DFT results

crystal & symmetry & system & expt. & theory & average volume per atom [Å3/atom] \\
\hline
trigonal TaMoS3Se & P3m1 & (0001)-plane biaxial strain: +1.6% & - & rev-vdW-DF2 & 19.7 \\
orthorhombic Ag2ClBr & Imma & - & - & GGA-PBE & 23.5 \\
orthorhombic AsInS2Te & Imm2 & - & - & r²SCAN & 30.3 \\
InGa & I-4m2 & - & - & PET-OMAD-S (machine-learned potential) & 22.5 \\
VOF & P21/c & +0.5% uniaxial strain along [001] & - & GGA-PBEsol & 10.0 \\
tetragonal hafnium niobium nitride Hf2NbN3 & I4/mmm & - & - & GGA-PBEsol & 11.1 \\
rock-salt GeSe & Fm-3m & - & GeSe (Pnma): volume = 22.91 Å³/atom (diffraction) & DFT-LDA & 20.9 \\
GaSbTe3 & Immm & - & - & SevenNet-l3i5 (machine-learned potential) & 30.3 \\
orthorhombic scandium gallium aluminum nitride Sc2GaAlN4 & Imm2 & uniaxial strain ε = +1.5% along [010] & - & MACE-MPA-0+D3(BJ) (machine-learned potential) & 10.3 \\
TiPdSi2 & P21/m & at 6 GPa & - & GGA-PBEsol & 14.1 \\
rutile GeO2 & - & uniaxial strain ε = -2.4% along [001] & unstrained GeO2 (P42/mnm): volume = 9.21 Å³/atom (diffraction) & rigid-ion Morse (force field) & 9.3 \\
CsZnCl3 & R-3m & - & - & GGA-PBEsol & 25.7 \\